First-principles data

crystal  symmetry  system  functional  result  measured
Ti5Ru3  P4/mmm  +2.4% biaxial strain in the (100) plane, other dimensions held  HSE06  electronic density of states near the Fermi level (within about 0.2 eV) 0.546 states/eV per atom  -
tantalum(IV) telluride  R-3m  -  HSE12  theoretical E_gap 0.00 eV  TaTe2 (C2/m): band gap 0 eV (metallic, no gap)
Pb2SrCaS4  P2/m  -  HSE12  theoretical E_gap 2.63 eV  -
Ti6AlSn  Pmm2  -  r²SCAN  electronic density of states near the Fermi level (within about 0.2 eV) 0.879 states/eV per atom  -